Calculated properties

1. Y2Cr2S5 (P-1): r2SCAN+rVV10 calculated direct band gap 0.41 eV
2. Ra2Ba3AuSb3 (P63/mcm): r²SCAN calculated direct band gap 0.23 eV
3. Zn2InPTe2 (Imm2): HSE06 calculated direct band gap 1.81 eV
4. NaRh2NbO6 (R-3): r²SCAN calculated direct band gap 1.44 eV
5. Ni2InAlO5 (P21/m): r2SCAN+U calculated direct band gap 1.88 eV
6. tetragonal silver indium sulfide: r2SCANh calculated direct band gap 1.47 eV, crystal density 4.85 g/cc [measured: band gap = 1.9 eV (chalcopyrite, direct, at unspecified low temperature, electroreflectance), density = 5 g/cm³ (chalcopyrite, low-temperature form)]
7. LaIr2O6 (P-31m): HSE06 calculated direct band gap 0.81 eV
8. Sr3BiN (P63/mmc): r²SCAN calculated direct band gap 0.93 eV [measured: Sr3BiN (Pm-3m): band gap = 0.89 eV (powder, diffuse reflectance)]